Formula & Symmetry & System & measured & Method & Remark & Result \\
\hline
AlIn$_{4}$P$_{2}$As$_{3}$ & R3m, no. 160 & - & - & GGA-PBEsol & - & computed E$_{g}$ 0.27 eV \\
PbZrSr$_{2}$O$_{6}$ & P2$_{1}$/c, no. 14 & - & - & GGA-PBEsol & doubtful & m$_{h}$* (harmonic average over directions) 1.242 m_0 \\
Al$_{2}$NbW$_{5}$ & P-4m2, no. 115 & - & - & mBEEF & - & V/N 15.2 Å³/atom \\
Sc$_{6}$SbAs$_{2}$Se$_{3}$ & C2/m, no. 12 & - & - & PET-OMat-S (machine-learned potential) & - & V/N 21.4 Å³/atom \\
GaTi$_{2}$B$_{3}$ & Imm2, no. 44 & - & - & r2SCAN+D3(BJ) & - & formation energy per atom -0.64 eV/atom \\
weberite-type TaLa$_{3}$O$_{7}$ & - & ε = -3% along [010], all other strain components zero & - & r²SCAN & - & mean nearest-neighbour distance 2.144 Å; minimum first-shell distance around Ta 1.981 Å; d$_{max}$ from Ta to its first coordination shell 2.006 Å \\
LaGe$_{2}$TaO$_{8}$ & I-4, no. 82 & - & - & r²SCAN & - & electron band mass 1.36 m_0 \\
NiAs-type TiSe & P63/mmc & +2% biaxial strain in the (11-20) plane & - & rVV10 & doubtful & average v$_{F}$ 2.238 10⁵ m/s \\
Y$_{6}$C$_{3}$Se$_{2}$S & C2/m, no. 12 & - & - & vdW-DF3-opt1 & - & V/N 19.3 Å³/atom \\
ZrScTe & P4/nmm, no. 129 & - & - & r²SCAN & - & cell length a 4.119 Å; c 8.059 Å; calculated density 6.406 g/cm³; mean nearest-neighbour distance 2.916 Å \\
AuBaGe & P-6m2, no. 187 & - & - & HSE & - & electronic DOS in a window of about ±0.2 eV centered on the Fermi energy 0.688 states/eV per atom; average v$_{F}$ 4.323 10⁵ m/s \\
rhombohedral lithium niobate & R3c, no. 161 & - & LiNbO3 (R-3): highest zone-centre phonon = 738 cm⁻¹ (powder, Raman scattering) & GGA-PBEsol & without LO-TO splitting & highest phonon wavenumber at q = 0 (without LO–TO splitting) 877 cm^-1 \\
NbP$_{2}$ (niobium diphosphide) & C2/m, no. 12 & +2.4% axial strain in the [010] direction & - & HSE & - & computed E$_{g}$ 0.00 eV \\
Mg$_{2}$LiNaB$_{2}$N$_{4}$ & C222, no. 21 & - & - & GGA-PBEsol & - & formation energy per atom -0.82 eV/atom \\
TlRh$_{2}$CaSi & I4mm, no. 107 & at 5 gigapascals & - & HSE & - & computed E$_{g}$ 0.00 eV \\
AgKO$_{2}$ & C2/m, no. 12 & - & - & HSE & - & computed direct gap E$_{g}$,dir 3.042 eV \\
AlSnCsF$_{6}$ & P1, no. 1 & - & - & PET-MAD-S 1.6+D3(BJ) (machine-learned potential) & - & formation energy per atom -3.24 eV/atom \\
HgCs$_{2}$Po$_{2}$ & C2/m, no. 12 & +1% axial strain in the [001] direction & - & GGA-PBEsol & - & d$_{max}$ from Po to its first coordination shell 2.716 Å; avg. transverse strain ε$_{T}$ -0.499 % \\
ordered Ga$_{0.25}$In$_{0.75}$As & Pmn2$_{1}$, no. 31 & - & Ga0.25In0.75As (alloy, F-43m): band gap = 0.57 eV (13 K, photoluminescence) & HSE03 & - & computed E$_{g}$ 0.40 eV \\
SnPb$_{3}$Se$_{4}$ & Cmmm, no. 65 & with the lattice vectors of Ca$_{3}$SnSe$_{4}$ & - & TASK & - & computed E$_{g}$ 0.33 eV \\
BVO$_{4}$ & I-4, no. 82 & - & - & HSE & - & computed direct gap E$_{g}$,dir 4.627 eV \\
Ga$_{2}$Sc$_{6}$C & Fm-3m, no. 225 & - & - & r²SCAN & - & calculated density 3.995 g/cm³; mean nearest-neighbour distance 2.405 Å; cell length a 8.880 Å; ⟨d⟩ from the C site to its 6 NNs 2.195 Å \\
Ta$_{2}$K$_{3}$PO$_{9}$ & P-3m1, no. 164 & - & - & r2SCAN+D3(BJ)-ATM & - & V/N 11.1 Å³/atom \\
2H-tungsten diselenide & - & at 1 gigapascals & WSe2 (P63/mmc) at ambient pressure: volume = 20.26 Å³/atom (diffraction) & GFN1-xTB (tight binding) & - & V/N 18.5 Å³/atom \\
wurtzite magnesium selenide & P6$_{3}$mc, no. 186 & +3.6% biaxial strain in (11-20), no Poisson relaxation & unstrained MgSe (zincblende, F-43m): band gap = 4.0 eV & DD-r2SCANH & - & computed E$_{g}$ 4.10 eV \\
chalcopyrite copper indium sulfide & I-42d, no. 122 & - & volume = 21.20 Å³/atom (diffraction) & GGA-PBEsol & - & V/N 20.8 Å³/atom \\
GaTi$_{4}$Ge & P4/mmm, no. 123 & - & - & r²SCAN & - & intrinsic resistivity at 300 K 50.0 μΩ·cm \\
Sc2InS & R-3m & - & - & PET-OMat-S (machine-learned potential) & - & V/N 21.1 Å³/atom \\
Zn$_{5}$S$_{2}$SeTe$_{2}$ & Cm, no. 8 & (001) biaxial strain, ε = +1% & - & Stillinger-Weber (force field) & - & V/N 24.1 Å³/atom \\
Ta2NbGe6 & C222 & - & - & vdW-DF3-opt2 & - & electronic DOS in a window of about ±0.2 eV centered on the Fermi energy 0.397 states/eV per atom \\
CdLaMg$_{4}$ & P4/mmm, no. 123 & - & - & OFR2 & - & V/N 23.9 Å³/atom \\
CoLaH$_{6}$ & R-3m, no. 166 & (0001) biaxial strain, ε = -1.5% & - & HSE & - & computed E$_{g}$ 3.10 eV \\